Computed values

| Formula | Symmetry | Case | Theory | Remark | Result | observed |
|---|---|---|---|---|---|---|
| ordered Ba<sub>0.5</sub>Ca<sub>0.5</sub>ZnCd | P-3m1, no. 164 | - | BEEF-vdW | - | density of states within about 0.2 eV of the Fermi energy 0.882 states/eV per atom | - |
| HfTi2SiC4 | P3m1 | +1.6% biaxial strain in the (0001) plane | PBEsol+DMFT | - | largest screened d-shell local moment in the paramagnetic phase 0.033 μB; largest instantaneous d-shell moment m<sub>inst</sub> 1.476 μB | - |
| hexagonal Ge<sub>2</sub>Bi<sub>2</sub>Te<sub>5</sub> | - | - | r²SCAN+rVV10 | - | average volume per atom 31.1 Å³/atom | - |
| Nb<sub>5</sub>Ir | Cmmm, no. 65 | - | PBEsol | - | minimum optical phonon frequency ω<sub>min</sub> at the Γ point (imaginary modes negative) 108.5 1/cm | - |
| MoPt4 | I4/m | +1% biaxial strain in the (001) plane, other dimensions held | mBEEF | - | density of states within about 0.2 eV of the Fermi energy 0.899 states/eV per atom; strain energy per atom 5.744 meV atom⁻¹; mean in-plane stress σ<sub>∥</sub> (positive = tensile) 6.327 GPa | - |
| Ca2Cu2PAs | P-6m2 | -0.8% uniaxial strain along [1-100] | r2SCAN | without LO-TO splitting | highest-frequency Γ mode without LO–TO splitting 278 1/cm | - |
| LuIn<sub>3</sub>GaN<sub>5</sub> | R3m, no. 160 | - | PET-OMat-S (machine-learned potential) | - | heat of formation -0.36 eV/atom | - |
| In<sub>3</sub>Al<sub>2</sub>GaSb<sub>6</sub> | P31m, no. 157 | (0001)-plane biaxial strain: -0.75% | r2SCAN | - | length of lattice vector a 7.699 angstrom; lattice constant c 7.424 angstrom; crystal density 5.223 g/cm3; mean nearest-neighbour distance 2.703 angstrom; shortest Al–X distance (X in the first shell) 2.673 angstrom; longest Al bond length in the first coordination shell 2.708 angstrom | - |
| HfTiSi | I4/mmm | - | PET-OMat-S (machine-learned potential) | - | modulus of rigidity (Hill average) 70.37 GPa; isotropic Young's modulus in the Voigt–Reuss–Hill (VRH) scheme 179.6 GPa; total-energy difference E − E_P-62m 3.89 meV atom⁻¹; ν<sub>H</sub> 0.276 | - |
| Si<sub>3</sub>Ge<sub>2</sub>Sn | P3m1, no. 156 | - | r2SCAN | doubtful: the gap is so narrow that the bands may be crossed or inverted | calculated minimum vertical band gap 0.077 eV | - |
| ordered InSb<sub>0.25</sub>P<sub>0.75</sub> | P-43m, no. 215 | - | mBJ | - | directionally averaged hole effective mass (harmonic mean) 0.178 m₀ | - |
| CrCdAlF<sub>6</sub> | P312, no. 149 | - | SevenNet-l3i5 (machine-learned potential) | doubtful: it relaxed to a cell whose proportions differ from the given one's by over 8% | average volume per atom 12.8 Å³/atom | - |
| ordered PbS<sub>0.2</sub>Se<sub>0.6</sub>Te<sub>0.2</sub> | R3m, no. 160 | - | PBEsol | - | minimum optical phonon frequency ω<sub>min</sub> at the Γ point (imaginary modes negative) 31.41 1/cm | - |
| Sr2MgPbTe4 | P2/m | - | GW (G₀W₀@PBEsol) | - | calculated minimum vertical band gap 2.620 eV | - |
| Li2BaCaSb2 | P-3m1 | - | PBE0 | without LO-TO splitting | highest-frequency Γ mode without LO–TO splitting 363 1/cm | - |
| GaIn<sub>4</sub>As<sub>3</sub>N<sub>2</sub> | Imm2, no. 44 | - | LDA | - | calculated band gap 0.00 eV | - |
| Sr<sub>2</sub>AuAl<sub>7</sub> | P-4m2, no. 115 | - | MACE-MPA-0 (machine-learned potential) | - | average volume per atom 21.8 Å³/atom | - |
| Ba<sub>3</sub>Mg<sub>2</sub> | P-3m1, no. 164 | - | r2SCAN | - | ρ<sub>ph</sub>(300 K) in the ab plane 111.6 uOhm cm; phonon contribution to the c-axis resistivity at room temperature 111.2 uOhm cm; electron-phonon coupling parameter 0.637; electron mean free path λ (300 K) 2.794 nm | - |
| ordered PbCdS<sub>0.5</sub>Se<sub>1.5</sub> | R3m, no. 160 | - | PBEsol | - | average volume per atom 24.5 Å³/atom | - |
| InAl<sub>5</sub>AsSb<sub>5</sub> | P3m1, no. 156 | (11-20)-plane biaxial strain: +3%, cell clamped out of plane | PET-MAD-S 1.6 (machine-learned potential) | - | strain energy per atom 19.21 meV atom⁻¹; mean in-plane stress σ<sub>∥</sub> (positive = tensile) 3.322 GPa | - |
| perovskite KTaO<sub>3</sub> | - | P4mm starting geometry | LDA | - | total-energy difference E − E_Pm-3m 0.08 meV atom⁻¹ | - |
| RbGaH<sub>4</sub> | F-43m, no. 216 | - | r2SCAN | - | minimum optical phonon frequency ω<sub>min</sub> at the Γ point (imaginary modes negative) 37.52 1/cm; ε<sub>∞</sub> (isotropic average) 2.517; static refractive index n(0) averaged over directions 1.586; birefringence (n<sub>e</sub> − n<sub>o</sub>) 0.000 | - |
| D022 VAl<sub>3</sub> | I4/mmm, no. 139 | - | r²SCAN+rVV10 | - | density of states within about 0.2 eV of the Fermi energy 0.214 states/eV per atom; ⟨v<sub>F</sub>⟩ 2.029 10⁵ m/s | - |
| ordered Ge<sub>0.25</sub>Sn<sub>0.75</sub>S<sub>1.75</sub>Se<sub>0.25</sub> | P3m1, no. 156 | - | r²SCAN+rVV10 | - | average volume per atom 22.6 Å³/atom | - |
| TiTe<sub>3</sub> | P2<sub>1</sub>/m, no. 11 | pressurized to 2 GPa | r²SCAN+D3(BJ) | - | longest Ti bond length in the first coordination shell 3.170 angstrom; volumetric change -4.529 % | - |
| MnCo<sub>2</sub>Ni<sub>2</sub> | C2/m, no. 12 | - | HISS | - | magnetic moment 1.84 μ_B/atom | - |
| scheelite LuVO<sub>4</sub> | - | - | r2SCAN | - | static k value 15.9 | - |
| CdIn2SnO6 | R3 | +3% uniaxial strain along [1-100] | SevenNet-0 (machine-learned potential) | - | average volume per atom 13.5 Å³/atom | - |
| CuAu-ordered AgInSe2 | P-4m2 | - | PBEsol | - | average volume per atom 27.3 Å³/atom | AgInSe2 (I-42d): volume = 27.27 Å³/atom (diffraction) |
| Cu<sub>2</sub>ScGaS<sub>4</sub> | I-4, no. 82 | - | HSE06 | - | calculated minimum vertical band gap 2.832 eV | - |
| BePb<sub>2</sub>Zn<sub>2</sub>Te<sub>5</sub> | R3m, no. 160 | - | PET-OMat-S (machine-learned potential) | - | average volume per atom 33.8 Å³/atom | - |
| ordered ScIn<sub>0.5</sub>Al<sub>0.5</sub> | P4/mmm, no. 123 | - | MS-B86bl | - | density of states within about 0.4 eV of the Fermi energy 0.784 states/eV per atom | - |